First-principles data

LaAg (Pm-3m), on the lattice of ScAg
functional: GGA-PBEsol
remark: without LO-TO splitting
highest optical phonon frequency at Γ: 185 cm⁻¹

CdMg₂Bi₂ (No. 164)
functional: PET-MAD-S 1.6 (machine-learned potential)
remark: without LO-TO splitting
highest optical phonon frequency at Γ: 220 cm⁻¹

CuInSe2 (R-3m)
functional: GGA-PBE
remark: without LO-TO splitting
highest optical phonon frequency at Γ: 300 cm⁻¹
experiment: CuInSe2 (I-42d): highest zone-centre phonon 212 cm⁻¹ (unpolarised far-infrared reflectivity)

tetragonal YC2 (I4/mmm), -1% uniaxial strain along [001]
functional: r²SCAN
remark: without LO-TO splitting
highest optical phonon frequency at Γ: 1698 cm⁻¹

delafossite cuprous aluminate (No. 166), +1% biaxial strain in the (0001) plane
functional: rigid-ion Morse (force field)
remark: without LO-TO splitting
highest optical phonon frequency at Γ: 934 cm⁻¹
experiment: unstrained CuAlO2 (delafossite, R-3m): highest zone-centre phonon 767 cm⁻¹ (powder, Raman spectroscopy)

NaCl-type strontium sulfide, at 2 GPa
functional: GGA-PBEsol
remark: without LO-TO splitting
highest optical phonon frequency at Γ: 199 cm⁻¹
experiment: SrS (Fm-3m) at ambient pressure: zone-centre TO phonon 185 cm⁻¹

zincblende lithium iodide
functional: GGA-PBEsol
remark: without LO-TO splitting
highest optical phonon frequency at Γ: 269 cm⁻¹
experiment: LiI (Fm-3m): highest zone-centre phonon 144 cm⁻¹ (film, far-infrared transmission)

alpha-zirconium
functional: PET-OMAD-S (machine-learned potential)
remark: without LO-TO splitting
highest optical phonon frequency at Γ: 161 cm⁻¹